Computed values

crystal & symmetry & system & method & result & experimental value \\
\hline
tetragonal BaSr$_2$Ti$_2$O$_7$(001) surface & I4/mmm & - & r2SCAN meta-GGA & surface energy σ 0.73 J m⁻² & - \\
hexagonal Ru$_7$B$_3$ & P6$_3$mc & - & r2SCAN meta-GGA & mass density 10.84 g/cc; ΔE vs. competing phases 72 meV/atom; cohesive energy of the solid 6.41 eV per atom; total density of states (TDOS) at E$_F$ 0.81 per eV per atom & density = 10.789 g/cm³ (X-ray) \\
alpha-BaCu$_2$Se$_2$ & - & - & r2SCAN+rVV10 & calculated bandgap 1.01 eV & band gap = 1.63 eV (diffuse reflectance) \\
chalcopyrite CdSnSb$_2$ & - & - & DFT (PBEsol) & shear modulus μ 19 GPa; E 50 GPa & - \\
tetragonal zinc diselenide & P$\bar{4}$2$_1$m & temperature: 300, grain: 20 & r2SCAN+rVV10 & κ$_L$ along the highest-κ direction at 300 K (r2SCAN, BTE) 4.88 W/(m K); average lattice thermal conductivity κ$_L$ at 300 K without isotope scattering (Boltzmann transport equation, r2SCAN) 3.85 W/(m K); four-phonon scattering rate of heat-carrying phonons normalized to their total rate at 300 K (Boltzmann equation, r2SCAN functional) 11.3 %; Λ at κ$_{cum}$/κ$_L$ = 0.5 (r2SCAN phonon BTE, 300 K) 58.3 nm; r2SCAN phonon thermal conductivity in the a direction at 300 K from Boltzmann transport theory 4.88 W/(m K); b-axis κ$_l$ at T = 300 K obtained by solving the BTE with the r²SCAN functional 4.88 W/(m K) & - \\
rhombohedral BaLa$_3$Te$_4$ & R$\bar{3}$m & - & r2SCAN+rVV10, from the optical spectrum & intraband plasma energy ħω_p 3.47 eV & - \\
GaAlN2 & P3m1 & - & G0W0 from r2SCAN (with r2SCAN's spin-orbit coupling added) & calculated min. direct gap (G0W0, incl. SOC) 4.74 eV; calculated offset of the smallest direct gap above the band gap in G0W0 with SOC 0.00 eV & - \\
tetragonal Rb$_2$MnF$_5$ & P4/mmm & - & HSE06 with independent particles, at long wavelengths & static-limit birefringence Δn(0) at the HSE06 independent-particle level 0.039; HSE06 independent-particle refractive index in the long-wavelength limit 1.43 & - \\
tetragonal Cu$_2$ZnMnTe$_4$ & I$\bar{4}$2m & - & DFT (PBEsol) & phonon-limited resistivity along the most conductive direction at 300 K 67.36 μΩ cm; average phonon-limited current spin polarization 100 %; magnitude of the average transport spin polarization (electron–phonon scattering only) 100 %; maximum spin polarization of the phonon-limited current over all directions 100 % & - \\
YCuSi2 & Cmcm & - & r2SCAN meta-GGA & E$_{form}$ -0.62 eV per atom & - \\
orthorhombic nickel gallium oxide & Imma & - & r2SCAN+U & shear modulus μ 94 GPa; E 245 GPa & - \\
orthorhombic Ge$_2$SiS$_6$ & Ibam & - & r2SCANh & ε$_∞$ 5.04; wavenumber of the lowest optical phonon at the Γ point -29 cm-1; maximum phonon frequency ω$_{max}$ at Γ (with NAC) 623 cm-1 & - \\
Mg7Ga & P4/mmm & - & G0W0 from r2SCAN & G0W0 electron lifetime at 2 eV 8.4 fs; G₀W₀ IMFP for 2 eV electrons 9.5 nm; G₀W₀ IMFP for 5 eV electrons 2.1 nm; hot-hole lifetime at 2 eV (G0W0) 6.8 fs; hole IMFP at 2 eV (G0W0) 7.4 nm & - \\
Gd3GaO & Pm-3m & - & r2SCAN meta-GGA & E$_{form}$ -1.48 eV per atom & - \\
cubic MgCr$_4$Se$_8$ & F$\bar{4}$3m & - & time-dependent r2SCAN & position of the main maximum of −Im(1/ε) in TD-DFT 19.5 eV & - \\
La3AgSnS7 & P63 & - & HSE06+D3 & E$_{form}$ -1.78 eV per atom & - \\